Computed values

Compound & Space group & Theory & Result & measured \\
\hline
LaMn$_4$Al$_8$ & I4/mmm, no. 139 & r2SCAN meta-GGA & formation enthalpy -0.34 eV/atom & - \\
BaAgBi & P6$_3$/mmc, no. 194 & HSE06 hybrid DFT & mean atomic volume 33.6 Å³/atom & volume = 32.17 Å³/atom (293 K, diffraction) \\
La$_4$RhGe$_2$ & I$\bar{4}$2d, no. 122 & r2SCAN meta-GGA & mean atomic volume 28.5 Å³/atom & - \\
KCaP & P63/mmc & r2SCAN meta-GGA & formation enthalpy -0.86 eV/atom & - \\
Ac$_2$HfSe$_4$S & Pbam, no. 55 & HSE06 hybrid DFT & calculated energy band gap 0.80 eV & - \\
Rb$_3$Sb$_7$ & R3, no. 146 & r2SCAN+rVV10 & mean atomic volume 47.9 Å³/atom & - \\
Na$_6$Pt$_3$H$_{10}$ & Fmmm, no. 69 & r2SCAN meta-GGA & formation enthalpy -0.42 eV/atom & - \\
Y2BiAlO6 & Cmc21 & r2SCAN meta-GGA & formation enthalpy -3.06 eV/atom & - \\